Calculated properties

InPt2MgBa (space group F222) was studied in HISS+SOC, where its computed bandgap equals 0.00 eV.
thortveitite-type Sc2Si2O7 ((001) biaxial strain, ε = +1.2%) was studied in rigid-ion Morse (force field), where its volume per atom equals 11.8 Å³/atom. Experiment gives unstrained Sc2Si2O7 (C2/m) a volume of 11.47 Å³/atom (diffraction).
HfCu3S4 (space group P-43m) was studied in DFT-LDA (remark: doubtful: the average over energy may be far from the value at the Fermi level itself, and can even change the other way), where its DOS within ~0.2 eV of E_F equals 0.887 states/eV per atom.
Within DD-r²SCANH, Ga2InScN4 (space group I-4) (in the YInGa2N4 lattice) is found to have a computed bandgap of 2.99 eV.
Within optB88-vdW, RbGeSbBr6 (space group P312) (remark: doubtful: it relaxed to a cell whose proportions differ from the given one's by over 8%) is found to have a volume per atom of 37.4 Å³/atom.
Within r2SCAN meta-GGA, Al5InP6 (space group P3m1) is found to have a frequency of the lowest Γ-point optical mode (negative values denote imaginary frequencies) of 49.98 cm⁻¹, a κ_l,avg (300 K) of 42.66 W/m-K, a κ_L (⊥ c, 300 K) of 56.23 W/m-K and a mean phonon thermal conductivity κ_ph at 300 K, excluding phonon-isotope scattering of 42.71 W/m-K.
MoSSe (space group P2_1/m) was studied in SOGGA, where its DOS within ~0.2 eV of E_F equals 0.244 states/eV per atom.
Within PET-OMAD-S (machine-learned potential), V3TaTi4C4 (space group R3m) (remark: without LO-TO splitting) is found to have a highest optical phonon frequency at Γ of 726 cm⁻¹.
Within r2SCAN meta-GGA, SrRhCoP2 (space group I-4m2) is found to have a volume per atom of 17.4 Å³/atom.
MoBr6 (space group P-31m) (at 4.5 GPa) was studied in HISS, where its computed direct band gap equals 0.616 eV.
Within DFT (PBEsol), ZnCdS2 (space group I-42d) is found to have an ε(0) of 9.6.
Within HSE12, GaIr2Sc (space group Fm-3m) is found to have a frequency of the lowest Γ-point optical mode (negative values denote imaginary frequencies) of 167.4 cm⁻¹.
Within GW (G0W0 from r²SCAN), PdTeO3 (space group P2_1/m) ((001) biaxial strain, ε = +0.5%) is found to have a computed bandgap of 1.84 eV.
HfCo2Si2 (space group I4/mmm) ((100) biaxial strain, ε = -1.5%) was studied in r2SCAN meta-GGA, where its intrinsic resistivity at 300 K equals 11.9 μΩ·cm.
Within HSE06 hybrid DFT, Al3PdSr2 (space group P-6m2) is found to have a computed bandgap of 0.00 eV.
CaSrTe6 (space group P-4) was studied in DFT (PBEsol), where its elastic stiffness coefficient c13 equals 19.72 GPa, its elastic stiffness coefficient c33 equals 73.58 GPa, its elastic stiffness coefficient c44 equals 17.09 GPa, its Poisson's ratio (Voigt–Reuss–Hill average) equals 0.276, its longitudinal sound speed in the polycrystalline material equals 3.208 km/s and its transverse acoustic velocity v_T in polycrystalline form equals 1.784 km/s.